DFT results

[r²SCAN+D3] monoclinic lanthanum orthovanadate: cell volume per atom = 13.8 Å³ per atom [expt.: volume 13.91 Å³/atom (diffraction)]